First-principles data

| compound | space group | case | experimental value | method | remark | result |
|---|---|---|---|---|---|---|
| VHf2TiO8 | C222 | +2% biaxial strain in the (100) plane | - | OFR2 | - | density of states within about 0.4 eV of the Fermi level 0.171 states/eV per atom; spin polarisation near the Fermi level 96.55 %; largest spin moment on one atom 0.948 μB |
| GaAsS4 | I-4 | - | - | HSE06 | doubtful | hole mass (harmonic mean over directions) 0.659 m_e |
| Zn4CuPt3 | Cmcm | - | - | PBEsol | - | volume 13.7 Å³ per atom |
| In3Ga3P2Sb4 | Cm | - | - | r2SCAN | - | formation energy -0.24 eV per atom |
| calcium titanate-type Al2MgO4 | - | - | - | PBEsol | - | mean electron effective mass 0.36 electron masses |
| Pt2Al3 | P63/mmc | at 6 GPa | - | LAK | - | volume 16.6 Å³ per atom |
| C10H10Cl2HgN6O2 | P-1 | at 1.5 GPa | - | r2SCAN+D3(BJ) | - | longest distance from H to its first shell of neighbours 1.083 Å; change in volume -7.852 % |
| Ag3AsO4 | P-43n | at 8 GPa | Ag3AsO4 (P-43n) at ambient pressure: band gap = 1.55 eV (powder, diffuse reflectance) | HSE06 | doubtful | theoretical band gap 1.11 eV |
| Tl2Se | P-3m1 | - | - | optPBE-vdW | - | elastic constant C44 12.51 GPa; Poisson's ratio (Hill average) 0.289; longitudinal speed of sound in a polycrystal 1.841 km/s; transverse speed of sound in a polycrystal 1.002 km/s; elastic Debye temperature 101.8 K |
| SnNbHfS6 | Cm | - | - | r2SCAN+rVV10 | - | theoretical band gap 0.00 eV |
| AlGa7Te2Se6 | P3m1 | -1% uniaxial strain along [1-100] | - | AK13 | - | theoretical band gap 1.60 eV |
| RbAlPH | P63mc | - | - | r2SCAN | - | formation energy -0.60 eV per atom |